{"formula": "2H-tungsten diselenide", "case": "substitutional hafnium impurity at the tungsten site (HfW), 1 out of 8", "xc": "SevenNet-0 (machine-learned potential)", "remark": "doubtful: it includes the strain energy of another functional's geometry", "substitutional energy [eV]": -1.21}
{"formula": "2H-niobium disulfide", "sg": "P6₃/mmc", "case": "substitutional scandium impurity at the niobium site (ScNb), 12.5% Sc doping", "xc": "r²SCAN+D3(BJ)", "remark": "doubtful: the cells may differ in a second way, such as a distortion that only some of them made, so their differences needn't come from the stated change", "mean density of states in a window of roughly ±0.4 eV centred on E_F [states/eV per atom]": 0.513}
{"formula": "6H-Ta₂Ba₄O₉", "sg": "P6₃/m", "xc": "MACE-MPA-0 (machine-learned potential)", "E_form [eV per atom]": -3.10}
{"formula": "cesium hexachlorostannate", "sg": "P3̄m1", "xc": "DFT (r2SCAN)", "remark": "doubtful", "harmonic mean of the directional hole effective masses [m_0]": 2.786}
{"formula": "calcium silicon nitride", "sg": "Pna2₁", "xc": "r²SCAN+D3(BJ)-ATM", "calculated largest gap near E_F [eV]": 3.963, "calculated highest occupied to lowest unoccupied eigenvalue gap [eV]": 3.963, "observed": "CaSiN2 (Pbca): optical gap 4.5 eV (at an unstated temperature, by diffuse reflectance)"}
{"formula": "Co₇Mo₂WNb₃", "sg": "R3m", "case": "substitutional vanadium impurity at the molybdenum site (8-fold site), 1 out of 8", "xc": "DFT (PBEsol)", "substitutional energy [eV]": -0.24}
{"formula": "NiCo₂Y₃", "sg": "P4/mmm", "xc": "DFT (PBEsol)", "remark": "without LO-TO splitting", "highest phonon wavenumber at q = 0 (without LO–TO splitting) [cm-1]": 201}
{"formula": "WLa₂N₄", "sg": "Fddd", "case": "(001) face, slab thickness = 13.1 Å", "xc": "hybrid DFT (HSE06)", "surface energy per unit area [J/m2]": 0.97}
{"formula": "InPtZr", "sg": "F4̄3m", "xc": "vdW-DF-C09", "mean density of states in a window of roughly ±0.4 eV centred on E_F [states/eV per atom]": 1.227}
{"formula": "MgCaSe₂", "sg": "Amm2", "xc": "DFT (r2SCAN)", "harmonic mean of the directional hole effective masses [m_0]": 0.449}
{"formula": "V2GaC", "sg": "P63/mmc", "case": "F substituting for C, 1 in 8", "xc": "DFT (r2SCAN)", "cell parameter a [Å]": 2.891, "lattice parameter c [Å]": 13.10, "⟨d⟩ from the doped site to its 6 NNs [Å]": 2.220, "relative change in mean atomic volume [%]": 0.618}
{"formula": "ScAuAg", "sg": "I4mm", "xc": "DFT (r2SCAN)", "E_form [eV per atom]": -0.63}